Measurements on GaTe0.5Se0.5 (alloy, monoclinic, C2/m) find a band gap of 1.8 eV (nanostructure, photoluminescence). At the HSE06 level, Ga2TeSe (space group P-6m2) (+2% uniaxial strain along [11-20]) shows a calculated electronic band gap of 0.7 eV.
According to LDA, a sheet of BiSbS3 has a calculated electronic band gap of 0.6 eV.